Computed values

compound	space group	system	experiment	method	remark	result
PtGa2	Pnma	-	PtGa2 (Fm-3m): volume = 17.21 Å³/atom (diffraction)	DFT (r2SCAN)	-	atomic volume 16.0 Å³ per atom
BaI8Na6	Fm-3m	-	-	hybrid DFT (HSE06)	-	computed electronic band gap 4.57 eV
InO3Sc	R-3	-	-	AFQMC on cohesion (with the RPA's size correction)	-	AFQMC atomization energy per atom 5.80 eV/atom; proportion of the cohesion energy arising from correlation effects 36 %
As2LaTi	R-3m	-	-	r²SCAN+rVV10	the magnetic order is undecided	largest local moment 0.31 Bohr magnetons; spontaneous magnetization 0.00 T; abs((N_↑ − N_↓)/(N_↑ + N_↓)) at EF 0.00 %; energetic preference for ferromagnetism over the lowest-lying alternative ordering -3 meV per magnetic atom
NaVO2	R-3m	double counting: following, bands: pbesol, kelvin: 600	-	PBEsol+DMFT at 600 K, paramagnetic	-	Eg (DMFT, paramagnetic) 0.8 eV; maximum persistent local moment μ_loc (one Cartesian component, paramagnetic DMFT) 1.92 Bohr magnetons; largest single-axis instantaneous local moment from dynamical mean-field theory 2.14 Bohr magnetons
AsB2P	I-42d	-	-	AFQMC on cohesion (with the RPA's size correction)	-	AFQMC atomization energy per atom 4.93 eV/atom; proportion of the cohesion energy arising from correlation effects 37 %
Fe4Ge7Ru12Ta2V6Zn	F-43m	-	-	DFT (r2SCAN)	-	bulk modulus B0 236 GPa
As4Ga5P	P63/mmc	-	-	r²SCAN+rVV10	-	formation enthalpy -0.20 eV/atom
CuMgAuO2	P21/c	-	-	DFT (r2SCAN)	-	formation enthalpy -1.43 eV/atom
AlS5ScZn2	R3m	-	-	hybrid DFT (HSE06)	-	computed electronic band gap 2.76 eV
B8N3Zr7	P-3m1	-	-	DFT (r2SCAN)	-	formation enthalpy -1.34 eV/atom
Bi2SbTe5	R-3m	-	-	r²SCAN+rVV10	-	atomic volume 33.6 Å³ per atom
Rb6Te14Ti7	R3	-	-	DFT (r2SCAN)	-	atomic volume 32.6 Å³ per atom
BaCoInO4	P21	-	-	r²SCAN+U	-	formation enthalpy -1.95 eV/atom
LiN3Ti2	Cmcm	-	-	DFT (r2SCAN)	-	ρ 3.60 g/cm3; E_coh per atom 5.79 eV/atom
GaMnSi	I4mm	-	-	DFT (r2SCAN)	-	ρ 6.99 g/cm3; ΔE vs. competing phases 162 meV/atom; E_coh per atom 3.65 eV/atom
Fe3Ni2	C2/m	-	-	DFT-PBEsol	-	formation enthalpy 0.04 eV/atom
BeTeZr	P-3m1	-	-	DFT (r2SCAN)	-	atomic volume 21.5 Å³ per atom
Mg2GeS4	Pnma	(121) surface	-	DFT (r2SCAN)	-	surface energy γ 0.53 J m-2
Pd8Si	P4/mmm	-	-	DFT (r2SCAN)	-	ρ 10.78 g/cm3; ΔE vs. competing phases 7 meV/atom; E_coh per atom 4.43 eV/atom; density of states at the Fermi level 0.75 per eV per atom
As4BiCd4Tl	P2/m	-	-	a learned potential, on a structure that the potential relaxed and DFT didn't	-	mean atomic volume of the structure optimised with a machine-learned potential and not with DFT 24.86 Å³ per atom; ΔEf with both energy and relaxation from an ML potential instead of DFT -0.049 eV/atom; machine-learned force field energy above the hull of competing phases (MLFF-optimised geometry, not optimised by DFT) 54 meV/atom
MgFeGa	P4122	-	-	DFT (r2SCAN)	-	ρ 5.39 g/cm3; ΔE vs. competing phases 29 meV/atom; E_coh per atom 3.19 eV/atom; density of states at the Fermi level 0.49 per eV per atom
Al2BiP	I-42d	-	-	r²SCAN+rVV10	-	total magnetic moment per atom 0.00 μ_B/atom
Cu2ZrO4	I41/a	-	-	r²SCAN+rVV10	-	computed electronic band gap 1.02 eV
Cs5Ge2TeS6	C2/m	-	-	DD-r²SCANH with spin-orbit coupling	-	computed electronic band gap 2.80 eV
NbScSe4	P1	-	-	r²SCAN+rVV10	-	ρ 5.25 g/cm3; ΔE vs. competing phases 87 meV/atom; E_coh per atom 4.89 eV/atom; density of states at the Fermi level 0.37 per eV per atom
BaLaMnF7	P-1	-	-	r²SCAN+U	the magnetic order is undecided	total magnetic moment per atom 0.00 μ_B/atom
AlC5Mn2Ti4	P63/mmc	-	-	DFT (r2SCAN)	-	bulk modulus B0 211 GPa
Cs12TiPb5Sn3S4	P1	-	-	r²SCAN+rVV10	-	G 5 GPa; elastic modulus (E) 12 GPa
InAlTe2	R3m	-	-	hybrid DFT (HSE06)	-	computed minimum direct band gap 1.61 eV
CH2ClF	P21	-	-	hybrid DFT (HSE06)	-	computed minimum direct band gap 7.74 eV
BeGe2P2	P1	-	-	r²SCAN+rVV10	-	atomic volume 18.4 Å³ per atom